First-principles data

N2NbY (R-3m) was studied in DFT (PBEsol), where its elastic constant C13 equals 168.3 GPa, its elastic constant C33 equals 429.3 GPa, its elastic constant C44 equals 184.2 GPa, its Drude plasma energy (mean over directions) equals 5.521 eV, its Drude plasma energy (in the basal plane) equals 5.994 eV and its Drude plasma energy (along c) equals 4.427 eV.
Within r2SCAN-L, HfHgLaP3 (P2_1/m) (remark: doubtful: it includes the strain energy of another functional's geometry) is found to have an energy of formation of -0.9 eV/atom.
FeGe2LaMn (I-4m2) was studied in PET-OMat-S (machine-learned potential), where its volume equals 18 Å³/atom.
Within spline MEAM (force field), BC8 Si (+1% isotropic strain within the (110) plane) is found to have an energy relative to the unstrained cell of 3.687 meV/atom and a mean in-plane stress, positive in tension of 2.939 GPa.
ZrGeO4 (Cmmm) (+1.5% biaxial strain in the (001) plane) was studied in rigid-ion Morse (force field), where its volume equals 11 Å³/atom. Experimentally, unstrained ZrGeO4 (I41/a) has a volume of 10.41 Å³/atom (diffraction).
Within HSE06+D3(BJ), AsI4La4P (C2/m) is found to have a density of states within about 0.2 eV of the Fermi level of 0.273 states/eV per atom.
Al2CY6 (Fm-3m) was studied in DFT (PBEsol), where its energy of formation equals -0.3 eV/atom.
Within PET-OMAD-S (machine-learned potential), AuCdCsSe2 (Cmme) is found to have a bulk modulus of 19 GPa.
As4HgIn4Se (R3m) (fixed HgIn4As4S cell) was studied in DFT (PBEsol) (remark: without LO-TO splitting), where its top optical phonon equals 226 cm-1.
RuSiTi (P-62m) was studied in DFT-LDA (remark: doubtful: it includes the strain energy of another functional's geometry), where its energy of formation equals -0.9 eV/atom.
Al2As2BiIn (P3m1) was studied in PBEsol0, where its calculated band gap equals 0.8 eV.
LaScSe2 (R3m) was studied in mBEEF, where its density of states within about 0.2 eV of the Fermi level equals 0.379 states/eV per atom and its mean Fermi velocity equals 3.005 10⁵ m/s.
AuLaO2S (P2_1) (-3.6% isotropic strain within the (001) plane) was studied in evGW0@r2SCAN, where its calculated smallest direct gap equals 3.331 eV.
AgBiMg (P4/nmm) was studied in HSE06 hybrid DFT, where its elastic constant C33 equals 75.79 GPa, its elastic constant C44 equals 8.97 GPa, its Poisson's ratio (Hill average) equals 0.392, its longitudinal speed of sound in a polycrystal equals 2.936 km/s, its transverse speed of sound in a polycrystal equals 1.239 km/s and its elastic Debye temperature equals 145.2 K.
Within DFT (PBEsol), Pb2S3SeSn2 (R3m) (remark: without LO-TO splitting) is found to have a top optical phonon of 230 cm-1.
Within HSE06 hybrid DFT, CsKSe (R-3m) is found to have a calculated band gap of 2.8 eV.